DFT results

According to r²SCAN, Co2Ga2Ge (No. 164) (+2% biaxial strain in the (0001) plane) has a volume of 13.7 Å³/atom.

Measurements on LiSbO3 (Pnna) find a volume of 10.78 Å³/atom (diffraction). At the mBEEF level, LiSbO3 (lithium antimonate) (No. 167) shows a volume of 10.3 Å³/atom.

At the r²SCAN level, Pd3In (Fm-3m) shows a volume of 16.1 Å³/atom.

According to r2SCAN+rVV10, PtTiGeSi (P4mm) has a volume of 15.2 Å³/atom.

According to GGA-PBEsol, SrAuO2 (No. 12) (-1.5% uniaxial strain along [010]) has a volume of 15.4 Å³/atom.

According to HSE, Zn2AsN3 (No. 36) has a volume of 11.6 Å³/atom.

As measured, CrS (P63/mmc) has a volume of 14.81 Å³/atom (diffraction). At the HSEsol level, CrS (chromium(II) sulfide) (No. 194) (remark: not the ground state) shows a volume of 16.2 Å³/atom.

At the r²SCAN level, LuNi4Ga2Al (No. 166) (+0.5% biaxial strain in the (10-10) plane) shows a volume of 13.8 Å³/atom.